GeAsSe (Pnna), two-dimensional structure, 1 layer | PBE+D3(BJ) (remark: doubtful) | direction-averaged hole mass m$_{h}$ (harmonic mean) 2.722 m0
HfPtS2Te2 (Pm), Se substituting for S (next to 1 Hf and 2 Pt), 1 in 8 | r2SCAN+rVV10 | density of states N(E) averaged over approximately E$_{F}$ ± 0.4 eV 0.158 states/eV per atom
FeCoNi intermetallic (I4mm) | EAM (force field) | volume 11.2 Å³ per atom
diamond-cubic Ge (Fd-3m) | r²SCAN | volume 22.8 Å³ per atom [experiment: volume = 22.64 Å³/atom (298 K, diffraction)]
ordered BiTa$_{0.5}$Nb$_{1.5}$Ge$_{2}$Sb (I4mm) | PBE+rVV10L (remark: doubtful: it includes the strain energy of another functional's geometry) | mixing enthalpy with respect to P4mm BiNb$_{2}$Ge$_{2}$Sb and P4mm BiTa$_{2}$Ge$_{2}$Sb -2.528 meV atom⁻¹
ZrGeO$_{4}$ (I4$_{1}$/a), (001) face, 8.0 Å film | PBE0@PBE | computed direct gap E$_{g}$,dir 6.364 eV
Li$_{5}$Mg intermetallic (P-62m), (10-10) face, 13.7 Å film | RPBE | density of states N(E) averaged over approximately E$_{F}$ ± 0.2 eV 0.533 states/eV per atom
ordered Mg$_{0.5}$Cd$_{0.5}$GeAs$_{2}$ (I-4), neutral V$_\text{Cd}$, 32-atom cell, from the pure elements | PBE (remark: doubtful) | defect formation enthalpy ΔH$_{f}$ 2.20 eV